Crystal	Space group	System	Method	Remark	Result	measured
WCl3Br	C2/m	I dopant on a Br site, 1 in 6	HISS	doubtful	theoretical widest gap near the Fermi level 1.369 eV	-
Cu2GaAlS4	I-42m	Br substituting for S, 1 in 16	HSE	-	theoretical widest gap near the Fermi level 1.812 eV; theoretical gap between filled and empty levels 0.000 eV	-
In4PAs3	Pm	S dopant on a P site, 1 in 4	r²SCAN	-	theoretical widest gap near the Fermi level 0.225 eV; theoretical gap between filled and empty levels 0.000 eV	-
rock-salt SrO	Fm-3m	Rb substituting for Sr, 1 in 16	GGA-PBEsol	-	theoretical widest gap near the Fermi level 3.183 eV; theoretical gap between filled and empty levels 0.000 eV	undoped SrO (Fm-3m): band gap = 5.8 eV
3R beta-CuCNS	R3m	-	GGA-PBEsol	-	theoretical widest gap near the Fermi level 2.110 eV; theoretical gap between filled and empty levels 2.110 eV	band gap = 3.6 eV (beta, hexagonal (rhombohedral), powder, UV-visible absorption)
calcium squarate	I4_1/amd	neutral O monovacancy, 36-atom cell	r²SCAN	doubtful	theoretical widest gap near the Fermi level 2.058 eV	-
Cs4FeO3	P-1	neutral O interstitial, 32-atom cell	evGW0@r2SCAN	doubtful	theoretical widest gap near the Fermi level 1.568 eV	-
SnSSe	C2	neutral Sn monovacancy, 36-atom cell	PBE0	-	theoretical widest gap near the Fermi level 2.870 eV; theoretical gap between filled and empty levels 2.870 eV	SnSSe (alloy, P-3m1): band gap = 1.59 eV (nanostructure, diffuse reflectance)
c-trihafnium tetranitride	-	Li dopant on a Hf site, 1 in 12	BEEF-vdW	-	theoretical widest gap near the Fermi level 1.507 eV; theoretical gap between filled and empty levels 0.000 eV	undoped Hf3N4 (cubic Th3P4 type, I-43d): band gap = 1.8 eV (nearly direct; spectroscopy combined with theory, soft X-ray spectroscopy)
FrNa2P	Pmmn	As dopant on a P site, 1 in 8	r²SCAN	-	theoretical widest gap near the Fermi level 0.409 eV; theoretical gap between filled and empty levels 0.409 eV	-
K2GeSe3	P-1	Ag dopant on a K site (site 1 of 2), 1 in 12	DSH	-	theoretical widest gap near the Fermi level 3.652 eV; theoretical gap between filled and empty levels 3.652 eV	-
HfS2Br2	-	Te dopant on a S site (site 2 of 2) in a sheet, 1 in 12	HSE	-	theoretical widest gap near the Fermi level 2.463 eV; theoretical gap between filled and empty levels 2.463 eV	-